[PBEsol] hexagonal La2O2S [P-3m1], neutral H interstitial, 30-atom cell: net spin moment of the cell = 1 μB
[PBE] PtSb2 [P-3m1], (11-20) surface, 3.9 Å film (remark: doubtful: it includes the strain energy of another functional's geometry): surface energy = 0.53 J/m²
[PBE] VCo2Si [Fm-3m] (remark: doubtful): density of states within about 0.2 eV of the Fermi level = 0.926 states/eV per atom, spin polarisation near the Fermi level = 47.15 %
[Stillinger-Weber (force field)] HgZnSSe [P3m1]: elastic constant C44 = 25.63 GPa, Poisson's ratio (Hill average) = 0.323, longitudinal speed of sound in a polycrystal = 4.077 km/s, transverse speed of sound in a polycrystal = 2.083 km/s, elastic Debye temperature = 240.9 K
[PBEsol] (0001)-oriented C40 tantalum disilicide surface, 4.4 Å thick layer: surface energy = 2.42 J/m²
[LDA] Cu2MnSiS4 [Pmn21]: largest spin moment on one atom = 4.268 μB [experiment: ordered moment 4.1 μB (for Mn, give or take 0.1, at 2 K, by neutron diffraction, on a powder)]
[r²SCAN+rVV10] In3Al2As5 [R3m], In-site Hg (site 2 of 3), substituted fraction x = 1/12 (remark: doubtful: it includes the strain energy of another functional's geometry): substitution energy = 1.42 eV
[PBE+D3(BJ)] Ga3P3H2 [R3m]: hole mass (harmonic mean over directions) = 0.320 m_e, shear modulus (Hill average) = 33.19 GPa, Young's modulus (Hill average) = 77.51 GPa, elastic constant C11 = 128.9 GPa, elastic constant C12 = 39.35 GPa
[PBE+D3(BJ)] LiTi3S6 [P-3m1], neutral Li vacancy, 40-site supercell: density of states within about 0.4 eV of the Fermi level = 0.316 states/eV per atom
[rVV10] SnCuO2 [Cm]: lattice constant a = 6.041 Å, lattice constant b = 4.217 Å, lattice constant c = 9.743 Å, density = 5.763 g/cm³, mean distance to the nearest neighbour = 1.978 Å, β of the conventional cell = 95.83 °
[r2SCAN] In3Al4PAs6 [Cm] (remark: doubtful: it includes the strain energy of another functional's geometry): formation energy = -0.52 eV per atom
[EAM (force field)] (111)-oriented Cu3Au-type Ag3Au surface, 7.0 Å thick layer: surface energy = 0.94 J/m²
[PBE] fcc platinum, neutral H interstitial, 27-site supercell (remark: doubtful): density of states within about 0.4 eV of the Fermi level = 1.471 states/eV per atom
[PBEsol] Pt4Ni2CuAgAl8 [Imm2]: density of states within about 0.4 eV of the Fermi level = 0.293 states/eV per atom
[LDA] YSc [P-6m2], (11-20) surface, 6.9 Å film (remark: doubtful: it includes the strain energy of another functional's geometry): surface energy = 1.25 J/m²
[optB88-vdW] GeSi2N4 [P21/m], (010) surface, 4.4 Å film: ionization potential = 6.03 eV
[PBEsol] cesium hexafluorosilicate (Cs2SiF6) [Fm-3m], neutral F vacancy, 36-site supercell: net spin moment of the cell = 0.999 μB, largest spin moment on one atom = 0.198 μB
[PBEsol] Zn2CdF2Br4 [I4/mmm]: elastic Debye temperature = 210.8 K
[PBEsol] NiPtSi [P31m], In substituting for Si (next to 6 Ni and 3 Pt), 1 in 9: substitution energy = 1.38 eV
[r²SCAN+rVV10] manganese molybdate (MnMoO4) [P2/c], neutral Li interstitial, 24-site supercell (remark: not the ground state): net spin moment of the cell = 11 μB, largest spin moment on one atom = 2.468 μB
[PBE] (010)-oriented GaAlSb2 surface [Cm], 11.2 Å thick layer: surface energy = 0.30 J/m²
[PBE+D3] HInO2 [Pmn21], (100) surface, 10.0 Å film: electron affinity = 4.98 eV
[PBE] fluorite-type PtSn2 [Fm-3m], neutral Pt vacancy, Sn-rich limit, 24-atom supercell (remark: doubtful): formation energy = 0.65 eV
[revPBE] (001)-oriented C49 titanium disilicide surface, 3.6 Å thick layer: density of states within about 0.2 eV of the Fermi level = 0.701 states/eV per atom